Within DFT (PBEsol), titanium orthosilicate (TiSiO4) (Cmmm, No. 65) (biaxially strained by -2% in the (001) plane) is found to have a volume of 8.9 Å³/atom.
Within DFT (PBE), VNbSe4 (Pmma, No. 51) is found to have a volume of 37.3 Å³/atom.
Measurements on Si3N4 (P63/m) find a volume of 10.40 Å³/atom (295 K, diffraction). β-trisilicon tetranitride (P63/m, No. 176) (starting from the P63 structure) was studied in PET-OMAD-S+D3(BJ) (machine-learned potential), where its volume equals 10.4 Å³/atom.
ordered LiTa0.5Nb0.5O3 (C2, No. 5) (biaxially strained by -1.5% in the (001) plane) was studied in MACE-MPA-0 (machine-learned potential), where its volume equals 12.2 Å³/atom.
Within GFN1-xTB (tight binding), ordered In0.5Ga0.5N (P3m1, No. 156) is found to have a volume of 15.0 Å³/atom.
Within r2SCAN+D3(BJ), ZrSnS2Se2 (Cm, No. 8) (biaxially strained by +2.4% in the (100) plane) is found to have a volume of 25.4 Å³/atom.
AlBN2 (P-3m1, No. 164) (external pressure of 4.5 GPa) was studied in PET-OMAD-S+D3(BJ) (machine-learned potential), where its volume equals 10.7 Å³/atom.
Within PET-OMat-S (machine-learned potential), Zr3Mo2N5 (R-3m, No. 166) is found to have a volume of 11.3 Å³/atom.
Ba4SrSn5O15 (P4/mmm) was studied in DFT-LDA, where its volume equals 13.5 Å³/atom.
Within rev-vdW-DF2, WMoTe4 (P-6m2) is found to have a volume of 25.4 Å³/atom.
Within DFT-LDA, cubic perovskite KSnI3 (Pm-3m) (at 6 GPa) is found to have a volume of 36.8 Å³/atom.
HgP4 (P21/c) was studied in r2SCAN meta-GGA, where its volume equals 21.7 Å³/atom.
Within rev-vdW-DF2, Sn2GePb (P3m1) (-1% uniaxial strain along [0001]) is found to have a volume of 35.0 Å³/atom.
CaSrHf2O6 (P4/mmm) was studied in AM05, where its volume equals 13.6 Å³/atom.
Within SevenNet-l3i5 (machine-learned potential), LaZrNO2 (Pmma, No. 51) is found to have a volume of 14.8 Å³/atom.
When Sn (I41/amd) is measured, the volume is 27.05 Å³/atom (diffraction). elemental tin (Sn) (R-3, No. 148) was studied in DFT (PBE), where its volume equals 32.1 Å³/atom.